Computed values

Formula	Symmetry	System	Theory	Remark	Result	lab value
single Mo self-adatom on Mo(110) under 3% biaxial compression	-	-	r2SCAN+rVV10	this method missed its lab check on metal adatoms	adatom adsorption energy E_ads (gas-phase atom as zero, negative if bound) -4.738 eV	-
NiAl(110) (clean surface)	-	reaction MoO2Cl2 → MoOCl2* + O*, 0.92 nm² cell	r2SCAN+rVV10	this method missed its lab check on barriers; other bonds change too	transition-state level, with the zero of energy at the separated reactants -2.08 eV	-
alpha-quartz SiO2	P3221	Sb on Si's site, charge -1, atom: O with 1 Si at 1.59 Å and 1 Sb at 1.98 Å, 2.0 Å from the defect	r2SCAN ΔSCF	such values missed their lab check	ΔE_B(O 1s) relative to the perfect crystal -2.36 eV; initial-state contribution to the O 1s core-level shift relative to the perfect crystal -1.68 eV; final-state contribution to the O 1s core-level shift relative to the perfect crystal -0.68 eV	-
melt-quenched amorphous InGaZnO4 (quench rate 3 K/ps)	-	O atom (bonded to 1 In, 1 Ga and 2 Zn; 3.95 Å from the defect) at an O vacancy (charge +2; the missing O was bonded to 2 In, 1 Ga and 1 Zn; nearest metals Zn at 2.0 Å, In at 2.4 Å, Ga at 2.6 Å, In at 2.8 Å and Zn at 3.2 Å)	r2SCAN	not checked against measurements; a learned potential made the glass; without the cell's charged background, about 0.2 eV higher per unit of positive charge; with the core hole its sign may differ	initial-state O 1s binding energy relative to the average for oxygen in the defect-free film 0.35 eV; initial-state oxygen 1s core-electron binding energy minus that of the same atom without the defect -0.03 eV	-
the gas-phase dissociation AlMe(PH3) → Al(PH3) + CH3	-	-	B2GP-PLYP-D3(BJ)//ωB97X-D3(BJ)	not checked against measurements	bond strength (BDE, 0 K) 2.79 eV	-
amorphous In-Ga-Zn oxide (In:Ga:Zn = 1:1:2)	-	O atom (of a hydroxyl; neighbours Zn at 1.93 Å (which has 4 O), Zn at 2.05 Å (5 O), Zn at 2.06 Å (4 O); H at 0.984 Å; 0.98 Å from the defect) at interstitial H (charge +1; as a hydroxyl; nearest metals Zn at 2.3 Å, Zn at 2.6 Å, Zn at 2.6 Å, In at 2.7 Å and In at 2.8 Å), 1 eV broadening, energy scale calibrated to ZnO's measured peak	r2SCAN with a full core hole	not checked against measurements; a learned potential made the glass	height of the only peak in the O K-edge absorption cross-section 1.34 Mb	-
gaseous Mo(C6H6)(CO)3⁺	-	doublet, cation of: (benzene)tricarbonylmolybdenum	ωB97X-D3(BJ)	-	shortest Mo–C bond length (central atom to ligand) 2.027 Å; longest centre–ligand distance r_max(Mo–C) 2.397 Å; smallest C–Mo–C bond angle 83 degrees; widest C–Mo–C angle 96 degrees; smallest C-Mo-C6H6 angle 121 degrees; largest C-Mo-C6H6 angle 129 degrees	-
SiH2CH3* → CH3* + SiH2* on Ni/Si-terminated NiSi(111)	-	-	harmonic transition-state theory on optB88-vdW//rev-vdW-DF2	the same calculation in rev-vdW-DF2 missed its lab check on barriers	log10(k_f/s⁻¹) at 200 °C 1.9; log10(k_f/s⁻¹) at 300 °C 3.7; log10(k_f/s⁻¹) at 400 °C 5.0; lg(k_rev/s⁻¹) at 300 °C, site-normalised, unit coverages 0.5	-
an isolated pair of neutral N and Hg atoms	-	lowest electronic state found, relative to the separate atoms	scalar-relativistic LDA	not checked against measurements	interaction energy at a separation of 1.8 Å 0.421 eV; interaction energy at a separation of 2 Å -0.196 eV; interaction energy at a separation of 2.2 Å -0.385 eV; interaction energy at a separation of 2.4 Å -0.378 eV	-
the reaction PF* → F* + P* on Si-terminated IrSi(011) (axes b < a < c)	-	-	rev-vdW-DF2	this method missed its lab check	activation energy from the adsorbed reactant 0.17 eV	-
wurtzite zinc oxide	#186	-	rev-vdW-DF2	has imaginary modes	V/N 12 Å3/atom	volume 11.90 Å³/atom (293 K, diffraction)
polar o-Hf0.5Zr0.5O2 with 6.25% of the cations replaced by Ce	-	clamped to the polar phase's (111) plane at 0% biaxial strain, in its own lowest orientation, one quasi-random Hf15Zr15Ce2O64 cell	LDA	not checked against measurements	energy referenced to the polar Pca21 film 0.0 meV per formula unit	-
three-pulse thermal ALD process for MoSi2 with MoI4 first, Si2Cl6 second and H2 third on Si-terminated tetragonal MoSi2(112)	-	doses: 10 Pa for 2 s then 100 Pa for 10 s then 100 Pa for 10 s, with 5 s purges	a mean-field microkinetic model on rev-vdW-DF2 (worse than guessing on published processes)	this model missed its lab check; growth from the precursor alone may be false; unlimited, CVD-like growth from an endless supply of gas, off the film's composition, with solid MoI2 favoured	net growth per cycle (GPC) of Mo at 400 °C 12 atoms/nm²; net growth per cycle (GPC) of Si at 400 °C 0.075 atoms/nm²	-
substitutional Pd at a site 2.2 Å below the Ir(111) surface	-	-	RPBE on rescaled rev-vdW-DF2 geometries	the same calculation in rev-vdW-DF2 missed its lab check on pure metals	energy to replace one iridium atom with palladium using the elemental solids as reservoirs 0.41 eV; segregation energy relative to the equivalent site 4.4 Å below the surface (negative if this site is favored) -0.03 eV	-
pristine TiN (100) facet	-	surface Ti atom (bonded to 5 N, and to Cl of the adsorbate; 0.1 Å below the adsorbate-free surface's top heavy atom; one of 2 alike) beside the adsorbed product of the step HfCl3* → HfCl2* + Cl* (earlier: HfCl4 dissociates at its bond to Cl), coverage 0.86 per nm²	PBEsol ΔSCF on r2SCAN+rVV10 geometries	its lab check passed, but had no case like this; the product may have lower forms	Ti 2p3/2 core-level shift with respect to the substrate line 0.04 eV	-
one absorbed water molecule (undissociated or split into a hydroxyl pair) in an amorphous oxide with cation ratio In:Ga:Zn = 4:1:1	-	at a site beside a void where it rests at charge 0 as two hydroxyls, with O bonded to Ga at 1.86 Å, In at 2.19 Å, and O bonded to Zn at 2.10 Å, In at 2.25 Å, In at 2.27 Å, Fermi level at the conduction band minimum, against water vapour	DD-PBE0	a learned potential made the glass; not checked against measurements, and a related check on crystals missed; without dispersion; one site in one model	E_f (q = 0) -0.77 eV	-